Simulation summary

- defect chalcopyrite cadmium gallium sulfide: DFT (PBEsol) hole mass (harmonic mean over directions) 0.471 m_e, shear modulus (Hill average) 22.82 GPa, Young's modulus (Hill average) 57.79 GPa, elastic constant C11 60.17 GPa, elastic constant C12 27.13 GPa, elastic constant C13 34.64 GPa [experiment: hole mass = 0.59 m_e (single crystal, 10 K, analysis of measured exciton spectra)]
- chromium silicon tritelluride (CrSiTe₃) in R-3, ε_[1-100] = +2.4%, uniaxial: PBEsol+SOC largest spin moment on one atom 3.086 μB, largest orbital moment on one atom, in size 0.005 μB [experiment: unstrained CrSiTe3 (rhombohedral van der Waals layered, R-3): ordered moment = 2.8 μB (single crystal, for Cr, 2 K, isothermal magnetization)]